{"compound": "Co₂CrAl", "space_group": "Fm3̄m, no. 225", "method": "r2SCAN meta-GGA", "largest site-resolved magnetic moment [Bohr magnetons]": 1.53, "saturation magnetisation μ_0M_s [T]": 0.77, "abs(P(EF)) [%]": 97, "energy by which FM order is favored over the best competing order [meV per magnetic atom]": 33, "lab value": "saturation moment per atom = 0.388 μB"}
{"compound": "double perovskite YNMO", "method": "r2SCAN+U", "largest site-resolved magnetic moment [Bohr magnetons]": 2.71, "saturation magnetisation μ_0M_s [T]": 0.54, "energy by which FM order is favored over the best competing order [meV per magnetic atom]": 13, "lab value": "ordered moment = 3.12 μB (for Mn, 10 K, neutron powder diffraction), saturation moment per atom = 0.485 μB (polycrystal, magnetisation at 5 K and 5 T)"}
{"compound": "Ca₂CoIrO₆", "space_group": "P2₁/c, no. 14", "method": "r2SCAN meta-GGA", "largest site-resolved magnetic moment [Bohr magnetons]": 2.64, "saturation magnetisation μ_0M_s [T]": 0.00, "energy by which FM order is favored over the best competing order [meV per magnetic atom]": -24}
{"compound": "Ti₂VIn", "space_group": "P4/mmm, no. 123", "method": "r2SCAN meta-GGA", "largest site-resolved magnetic moment [Bohr magnetons]": 1.53, "saturation magnetisation μ_0M_s [T]": 0.00, "abs(P(EF)) [%]": 0.00, "energy by which FM order is favored over the best competing order [meV per magnetic atom]": -21}